Fe₂RhPd in I4/mmm by r²SCAN => largest local moment 3.39 μB, net magnetization 0.00 T, magnitude of the spin polarization at the Fermi level 0.00 %, E(lowest non-FM order) − E(FM) -37 meV per magnetic atom
Cu4ZnMn2O8Te in C2/m by r²SCAN+U => largest local moment 4.17 μB, net magnetization 0.00 T, E(lowest non-FM order) − E(FM) -11 meV per magnetic atom
Ba₅Zr₂P₃ in P2/m by r²SCAN (remark: the magnetic order is undecided) => largest local moment 0.12 μB, net magnetization 0.03 T, magnitude of the spin polarization at the Fermi level 1 %
VO₂ in Cmcm by r²SCAN+U => largest local moment 1.47 μB, net magnetization 0.00 T, E(lowest non-FM order) − E(FM) -9 meV per magnetic atom
AlWO₅ in P-1 by r²SCAN+rVV10 (remark: the magnetic order is undecided) => largest local moment 0.57 μB, net magnetization 0.08 T, E(lowest non-FM order) − E(FM) 0.0 meV per magnetic atom
FeMoO₃ in R-3 by r²SCAN+U => largest local moment 3.90 μB, net magnetization 0.00 T, E(lowest non-FM order) − E(FM) -289 meV per magnetic atom
Ti₅Co₅Sn₂C₃ in I4/mmm by r²SCAN (remark: the magnetic order is undecided) => largest local moment 1.28 μB, net magnetization 0.00 T, magnitude of the spin polarization at the Fermi level 0.00 %, E(lowest non-FM order) − E(FM) -18 meV per magnetic atom
Ni₂Fe₁₀O₁₅(SeO₃)₂ in P321 by r²SCAN+U+rVV10 => largest local moment 3.88 μB, net magnetization 0.00 T, E(lowest non-FM order) − E(FM) -221 meV per magnetic atom
Tl₂NpO₆ in Pbcn by r²SCAN (remark: the magnetic order is undecided) => largest local moment 0.99 μB, net magnetization 0.00 T, E(lowest non-FM order) − E(FM) -1 meV per magnetic atom
Ti₄Mn₄N in Pmna by r²SCAN => largest local moment 2.87 μB, net magnetization 0.07 T, magnitude of the spin polarization at the Fermi level 51 %
Mn₃Sn in Pm-3m by r²SCAN => largest local moment 4.07 μB, net magnetization 0.73 T, magnitude of the spin polarization at the Fermi level 21 %, E(lowest non-FM order) − E(FM) -108 meV per magnetic atom; vs measured: Mn3Sn (hexagonal, AB-stacked breathing kagome, P63/mmc): ordered moment 3 μB (for Mn, neutron diffraction)
TiRuOsO₆ in P4₂nm by r²SCAN+U => largest local moment 0.88 μB, net magnetization 0.00 T, magnitude of the spin polarization at the Fermi level 11 %
Ru₃Au₅ in Cmcm by r²SCAN (remark: the magnetic order is undecided) => largest local moment 0.42 μB, net magnetization 0.00 T, magnitude of the spin polarization at the Fermi level 0.00 %, E(lowest non-FM order) − E(FM) 0.0 meV per magnetic atom
Bi4IrO9 in R3 by r²SCAN (remark: the magnetic order is undecided) => largest local moment 1.00 μB, net magnetization 0.00 T
Al₂NbO₅ in P2₁/c by r²SCAN => largest local moment 0.43 μB, net magnetization 0.00 T, E(lowest non-FM order) − E(FM) -15 meV per magnetic atom
HfMn₂C₂ in P6₃/mmc by r²SCAN => largest local moment 2.25 μB, net magnetization 0.90 T, magnitude of the spin polarization at the Fermi level 16 %, E(lowest non-FM order) − E(FM) 13 meV per magnetic atom